Simulation summary

| compound | space group | system | lab value | functional | remark | result |
|---|---|---|---|---|---|---|
| Ag$_{2}$La$_{6}$Zn | P$\bar{3}$m1, no. 164 | (11$\bar{2}$0) surface plane, 10.9 Å thin film | - | r²SCAN+rVV10 | - | DOS within ~0.2 eV of E$_{F}$ 1.125 states/eV per atom |
| Mg4IrPtAl2 | P-6m2 | (11-20) surface, 8.6 Å film | - | DFT-PBEsol | - | surface energy 1.4 J/m^2 |
| Pb$_{5}$Se$_{4}$Te | I4/mmm, no. 139 | (100) surface plane, 8.7 Å thin film | - | BEEF-vdW | doubtful: it includes the strain energy of another functional's geometry | surface energy 0.3 J/m^2 |
| At$_{3}$La | Cmcm, no. 63 | two-dimensional crystal, 2L | - | r²SCAN+D3(BJ) | - | hole conductivity effective mass (directional harmonic mean) 0.387 m₀ |
| YTeO | Cmce | - | - | r²SCAN+rVV10 | - | DOS within ~0.4 eV of E$_{F}$ 0.187 states/eV per atom |
| oP10-B$_{4}$Cr | - | - | B4Cr (Immm): volume 7.48 Å³/atom (293 K, diffraction) | DFT-r2SCAN | - | V/N 7 Å3/atom |
| Ga$_{3}$Se$_{4}$ | P$\bar{4}$3m, no. 215 | - | - | WC | - | DOS within ~0.4 eV of E$_{F}$ 0.360 states/eV per atom |
| Cu$_{5}$Mg | - | thin film exposing the (110) face, thickness ≈ 10 Å, indexed as {311} in the underlying cubic cell, Pd substituted for the outermost Cu | - | DFT-PBEsol | - | computed band gap 0.0 eV |
| BiCa$_{2}$Sb | R3m, no. 160 | (11$\bar{2}$0) surface plane, 7.3 Å thin film | - | DFT-HSE06 | - | computed direct gap E$_{g}$,dir 0.585 eV |
| Fe$_{2}$Si$_{4}$Zr$_{3}$ | C2/m, no. 12 | (010) surface plane, 5.8 Å thin film | - | SevenNet-0 (machine-learned potential) | - | surface energy 2.0 J/m^2 |
| Co$_{2}$Fe$_{2}$Ni | R3m, no. 160 | (11$\bar{2}$0) surface plane, 7.4 Å thin film | - | DFT-r2SCAN | - | DOS within ~0.2 eV of E$_{F}$ 0.760 states/eV per atom; spin polarisation in the vicinity of the Fermi level -55.35 %; maximum local spin moment 3.236 μ_B |
| NiRh$_{3}$Zn$_{4}$ | P4/mmm, no. 123 | Ir at the Rh position (8-fold site), 1 of 12 replaced | - | DFT-r2SCAN | - | cell parameter a 2.968 angstrom; unit cell dimension c 11.71 angstrom; mean distance between the dopant and its 8 nearest neighbours 2.590 angstrom; relative change in mean atomic volume 0.117 % |